compound	symmetry	system	theory	remark	result	experiment
B2 NiAl	Pm-3m	biaxially strained by -0.75% in the (001) plane	revPBE	-	density of states within about 0.2 eV of the Fermi level 0.434 states/eV per atom; mean Fermi velocity 7.120 10⁵ m/s; energy relative to the unstrained cell 0.470 meV/atom; mean in-plane stress, positive in tension -0.912 GPa	-
zinc-blende GaSb	F-43m	-	r2SCAN	-	volume 29 Å³/atom	-
Fe7Co5Ni2	P2/m	+2% uniaxial deformation along [001], cell otherwise fixed	PBEsol	-	mean distance to the nearest neighbour 2.422 Å; shortest distance from Ni to its first shell of neighbours 2.418 Å; longest distance from Ni to its first shell of neighbours 2.785 Å	-
Cd2SrIrO6	Fm-3m	-	PBEsol	-	calculated band gap 0.0 eV	-
FeMn3Zn4	P4/mmm	+2% biaxial strain in the (001) plane	PBEsol	-	volume 13 Å³/atom	-
Ta4InTe4Se4	F-43m	-	r2SCAN	-	formation energy -0.7 eV/atom	-
HfZrSi2O8	Pmmm	lattice parameters set to HfZrGe2O8 values	PBE	-	lowest optical phonon at the zone centre (negative if imaginary) -318.1 cm⁻¹	-
WS2	-	nanosheet, lattice parameters set to WSe2 values	r2SCAN	-	lowest optical phonon at the zone centre (negative if imaginary) 277.2 cm⁻¹	-
Zn2SeTe	P3m1	at p = 8 GPa	PW91	-	volume 23 Å³/atom	-
GeSnC	P3m1	-	PBE	doubtful: it includes the strain energy of another functional's geometry	formation energy 0.7 eV/atom	-
AgZn2GaO4	P2/m	-	PBE+D3	-	mean electron effective mass 0.35 m_e	-
In5AlN6	P-4m2	biaxially strained by +0.75% in the (001) plane	LDA	-	energy relative to the unstrained cell 0.699 meV/atom; mean in-plane stress, positive in tension 1.022 GPa	-
SnSSe	R3m	lattice parameters set to WSSe values	PBE+D3(BJ)	-	density of states within about 0.2 eV of the Fermi level 0.603 states/eV per atom; mean Fermi velocity 6.684 10⁵ m/s	-
InGa2P3	P63mc	-	PET-OMat-S (machine-learned potential)	-	elastic constant C44 34.11 GPa; Poisson's ratio (Hill average) 0.254; Vickers hardness (empirical estimate) 5.973 GPa; longitudinal speed of sound in a polycrystal 5.324 km/s; transverse speed of sound in a polycrystal 3.058 km/s; elastic Debye temperature 357.0 K	-
Ti2Ru4AgAl3	P4mm	-	PBE	doubtful: it includes the strain energy of another functional's geometry	formation energy -0.6 eV/atom	-
wurtzite GaAs	P63mc	at 2 GPa	r2SCAN	-	volume 22 Å³/atom	GaAs (F-43m) at ambient pressure: volume = 22.59 Å³/atom (diffraction)